Calculated properties

According to r²SCAN+rVV10, the (211) face of β-brass (ZnCu) has a surface energy per unit area of 1.70 J/m^2. At the HSE06 level, Mg2HgCdSe4 (I-4) shows a computed band gap of 2.09 eV. At the r2SCAN level, the (111) face of Zn₃Ni₁₃ (Amm2) shows a surface energy per unit area of 1.88 J/m^2. At the r²SCANh level, MoNb₁₇Ti₆O₃₆ (P1) shows a formation energy of -2.79 eV atom⁻¹. At the r2SCAN level, the (110) face of AlZr₂ (I4/mcm) shows a surface energy per unit area of 1.90 J/m^2. At the HSE06 level, NbLu₃O₇ (C222₁) shows a computed smallest direct gap of 4.47 eV. When NbLu3O7 (alloy, Fm-3m) is measured, the band gap is 3.8 eV (absorption edge in optical transmission). At the r²SCAN+rVV10 level, YKTe₂ (R-3m) shows a volume per atom of 35.0 Å³/atom. According to r²SCAN+rVV10, the (101) face of Sc₂SiP (Cmcm) has a surface energy per unit area of 1.18 J/m^2. At the a hydrogen-like model (on r²SCAN+rVV10's band mass) level, a Sb dopant on a Te site (Sb_{Te}) in ordered GeTe₀.₂₅Se₀.₇₅ (Pmn2₁) (remark: a hydrogen-like estimate) shows an acceptor CTL w.r.t. VBM of 0.00 eV and a deepest defect transition level, from the nearer of the VBM and CBM of 0.00 eV. According to r2SCAN, the (111) face of Cu3Au-type Ir₃Ta (remark: on (111), next to Ir and Ta) has an E_ads(dissociated CH₄, adjacent fragments, r2SCAN) of -0.44 eV. At the r2SCAN level, the (20-1) face of Zn₁₅MgSi₈O₄₀ (P1) shows a surface energy per unit area of 0.72 J/m^2. According to r²SCAN+rVV10, the (511) surface of In3AsSe3 (Cm) has a surface energy per unit area of 0.59 J/m^2. According to r2SCAN, Hf₅N₄ (C2/m) (no spin) has a formation energy of -1.70 eV atom⁻¹. At the r²SCAN+U level, Mg4Mo2O9 (P-3c1) (no spin) shows a volume per atom of 10.5 Å³/atom. According to r²SCAN+rVV10, La₃BaTe₄ (Cmmm) has a magnetization M of 0.00 μ_B/atom. At the G0W0 with the Bethe-Salpeter equation (from r²SCAN) level, calcium ferrite-type CaAl2O4 (Pnma) shows a computed optical gap E_opt from G_0W_0 plus the Bethe-Salpeter equation of 7.66 eV, a lowest direct excitonic transition energy from G₀W₀ and the Bethe–Salpeter equation of 7.66 eV and a computed exciton binding energy included in the optical gap of 0.71 eV. At the r²SCAN+rVV10 level, Sc₃Te₂S₂ (C2/m) shows a volumetric mass density of 4.59 g/cm^3, a ΔE vs. competing phases of 47 meV per atom, a cohesive energy Ec of 5.22 eV atom⁻¹ and a DOS at EF of 0.29 per eV per atom. According to r²SCAN+rVV10, by a search for non-collinear orders, ZnEuGe (P6₃/mmc) has a total magnetic moment allowing for noncollinear order of 7.02 μB per formula unit. According to HSE06, Y15Ag16RhSe32 (P1) has a computed band gap of 1.60 eV. According to r²SCAN+rVV10, InScTe₃ (P3m1) has a formation energy of -0.91 eV atom⁻¹. According to r2SCAN, Cd₃Pd₄Sc (I4/mmm) has a computed band gap of 0.00 eV. At the r2SCAN level, CoFe₃Hf₂ (P6₃/mmc) shows a volume per atom of 14.4 Å³/atom. At the r2SCAN level, the (112) face of NiVGe (Pnma) shows a surface energy per unit area of 1.91 J/m^2. According to r2SCAN, CaAs₂S₂F₄ (I4/mmm) has a computed band gap of 1.29 eV.